Calculated properties

* Ti2CoAl3 (space group R-3m), 4 GPa: PBEsol density of states within about 0.2 eV of the Fermi energy 1.015 states/eV per atom
* LuInB2O6 (space group R-3): PBEsol enthalpy of formation -2.6 eV/atom
* ordered Zn2Se0.5S0.5Po (space group I-4), under uniaxial strain of +2% in the [110] direction: GAM E(ε) − E(0) 1.602 meV/atom, uniaxial stress (tension positive) 0.979 GPa
* Hg2Ga2O5 (space group R3m): LDA enthalpy of formation -1.3 eV/atom
* Sc3In3HfSe8 (space group R-3m): r2SCAN (remark: doubtful: the gap is so narrow that the bands may be inverted) mh* (harmonic average over directions) 0.219 m0
* TiGeSi2O8 (space group Immm): DSH theoretical band-gap energy 5.0 eV
* InAuCu2Sn8 (space group I4/mmm): SevenNet-l3i5 (machine-learned potential) C44 2.30 GPa, Poisson's ratio νH in the Hill approximation 0.448
* chalcopyrite silver indium selenide: AM05 volume 28 Å3/atom; vs observed: volume = 27.00 Å³/atom (diffraction)
* ordered Mg0.5HgZn0.5BeS3 (space group Cm): GW (G0W0@r2SCAN) theoretical band-gap energy 2.7 eV
* Ca2Sn2GeP (space group P4mm): PBEsol ρλ perpendicular to the c-axis 19.20 10⁻¹⁶ Ω m², c-axis resistivity–mean free path product 40.74 10⁻¹⁶ Ω m², Poisson's ratio νH in the Hill approximation 0.268, longitudinal sound speed in the polycrystalline material 4.058 km/s, transverse wave speed cT in a polycrystalline solid 2.286 km/s, θD^el 256.4 K
* GaAl6BN8 (space group F-43m): revTPSS electron band mass 0.41 m0
* ordered SrZnGe0.5Sn0.5 (space group P-6m2): r2SCAN volume 26 Å3/atom